First-principles data

r2SCAN+U+rVV10 run on TiPbO2 [P2/m] finished: calculated band gap = 0.00 eV
HSE06 run on 2H-tungsten sulfide selenide [P63mc] finished: calculated band gap = 1.46 eV; vs expt.: WSeS (P3m1): optical gap = 1.89 eV (film, 1 layer, 4 K, reflectance contrast and photoluminescence)
r2SCAN+rVV10 run on TlCu2Se2 [I4/mmm] finished: calculated band gap = 0.00 eV
HSE06 run on rock-salt RbF [Fm-3m] finished: calculated band gap = 7.64 eV; vs expt.: band gap = 10.0 eV (cubic NaCl)
r2SCAN run on U4Co4GaAl [P4/m] finished: calculated band gap = 0.00 eV
r2SCAN run on spinel ZnGa2O4 [Fd-3m], no spin finished: calculated band gap = 3.23 eV
an optimally tuned hybrid with spin-orbit coupling run on cubic tricesium antimonide [Fm-3m] finished: calculated band gap = 1.65 eV; vs expt.: band gap = 1.6 eV (DO3)
HSE06 run on Ba2Fe6O11 [C2] finished: calculated band gap = 4.17 eV
r2SCAN run on Be3N2 [P63/mmc] finished: calculated band gap = 4.01 eV; vs expt.: Be3N2 (Ia-3): band gap = 3.8 eV (film, ellipsometry)
r2SCAN run on BeCd2O3 [Pca21] finished: calculated band gap = 0.08 eV
r2SCAN run on MnNb2 [I4/mcm] finished: calculated band gap = 0.00 eV
HSE06 run on Zn7Mn2Mg2LiK3P8Te [Cm] finished: calculated band gap = 1.57 eV
HSE06 run on VCaNaO4 [Cmcm] finished: calculated band gap = 5.32 eV
r2SCAN run on Pa2AsS [P4/mmm] finished: calculated band gap = 0.00 eV
r2SCAN+rVV10 run on CTeO5 [C2/c] finished: calculated band gap = 2.10 eV
GW (G0W0@r2SCAN) run on K3MoO5 [I4/m] finished: calculated band gap = 5.24 eV